compound & symmetry & system & theory & remark & result & experiment \\
\hline
Sr2MgIr3Sb4 & P-4m2 & neutral Sb-on-Ir antisite (4-fold site), 30-atom cell, from the pure elements & rev-vdW-DF2 & doubtful: it includes the strain energy of another functional's geometry & formation energy E$_{f}$ 0.1 eV & - \\
YAu2Ga2 & P4/nmm & (100) surface, 8.5 Å film & r2SCAN+SOC & doubtful: it includes the strain energy of another functional's geometry & specific surface energy 1.1 J m⁻² & - \\
perite (PbBiO$_{2}$Cl) & - & (110)-oriented surface, t$_{film}$ = 15.3 Å & PBEsol & - & calculated direct gap E$_{g}$,dir 2.143 eV & PbBiO2Cl (Cmcm): optical gap = 2.45 eV (at an unstated temperature, by diffuse reflectance, on a powder) \\
Mg$_{2}$RhGa & No. 194 & lead substitutional on gallium, 1/8 substitution & PBEsol & - & electronic density of states near the Fermi level (within about 0.4 eV) 0.519 states/eV per atom & - \\
MgSb$_{2}$P$_{2}$O$_{10}$ & No. 1 & carbon substitutional on phosphorus (site 1 of 2), 1/6 substitution & PBEsol & doubtful: it relaxed to a cell whose proportions differ from the given one's by over 8% & substitution energy E$_{sub}$ 4.7 eV & - \\
Cd$_{6}$S$_{2}$Se$_{3}$Te & No. 157 & - & PBEsol & - & electron effective mass 0.07 m_e & - \\
(010)-oriented SiSn surface & No. 58 & H-terminated 12.7 Å slab & HSE06 & - & IP 4.7 eV & - \\
Mg$_{6}$IrPd$_{2}$ & No. 164 & - & SCAN+rVV10 & - & mean atomic volume 17 Å^3/atom & - \\
(100)-oriented RbCrI$_{3}$ surface & No. 12 & t$_{film}$ = 20.4 Å & r2SCAN & - & CBM depth below vacuum 3.7 eV & - \\
(010)-oriented La$_{3}$PSe$_{2}$ surface & No. 12 & t$_{film}$ = 12.7 Å & PBEsol & - & electronic density of states near the Fermi level (within about 0.2 eV) 0.545 states/eV per atom & - \\
Ta$_{4}$Mo$_{3}$Ir & No. 47 & - & PET-OMat-S (machine-learned potential) & - & Voigt–Reuss–Hill shear modulus 88.99 GPa; isotropic Young's modulus in the Voigt–Reuss–Hill (VRH) scheme 237.1 GPa; ν$_{H}$ 0.332 & - \\
silicon dioxide & No. 12 & arsenic substitutional on oxygen (site 8 of 8), 1/24 substitution & r2SCAN+D3(BJ) & - & substitution energy E$_{sub}$ 6.3 eV & - \\
CoCu$_{6}$Al & No. 166 & - & HSE06 & doubtful: it includes the strain energy of another functional's geometry & heat of formation -0.1 eV/atom & - \\
TaVGe & No. 189 & - & MS2 & doubtful: it includes the strain energy of another functional's geometry & heat of formation -0.4 eV/atom & - \\
Ti$_{2}$Mo$_{2}$C$_{3}$ & No. 166 & neutral missing carbon atom (next to 3 Mo and 3 Ti), supercell of 28 atoms & HSEsol & - & electronic density of states near the Fermi level (within about 0.4 eV) 0.299 states/eV per atom & - \\
Sn$_{6}$Ge$_{5}$Si$_{5}$ & No. 156 & - & r2SCAN & - & unit-cell parameter a 4.193 angstrom; c 27.59 angstrom & - \\